crystal & symmetry & system & functional & average volume per atom [Å³ per atom] & experimental value \\
\hline
antiperovskite AlTi$_{3}$C & - & -1.5% biaxial strain in the (001) plane & PET-OMAD-S (machine-learned potential) & 13.9 & - \\
wurtzite BP & P63mc & - & PBEsol & 11.5 & BP (F-43m): volume 11.77 Å³/atom (diffraction) \\
AlCu$_{2}$Ti & P4mm, No. 99 & - & LDA & 13.0 & AlCu2Ti (Fm-3m): volume 13.66 Å³/atom (diffraction) \\
Mo$_{2}$W & I4/mmm, No. 139 & - & r2SCAN & 15.7 & - \\
AlGa$_{2}$P$_{2}$N & Cm, No. 8 & - & vdW-DF & 18.2 & - \\
CuTi & P3m1, No. 156 & - & PBEsol & 14.1 & CuTi (P4/mmm): volume 14.08 Å³/atom (diffraction) \\
Mo$_{2}$NbTi & Fm-3m, No. 225 & - & r2SCAN & 16.2 & - \\
Cu$_{2}$O & Pn-3m, No. 224 & at 20 GPa & rigid-ion Morse (force field) & 11.5 & Cu2O (Pn-3m) at ambient pressure: volume 12.97 Å³/atom (diffraction) \\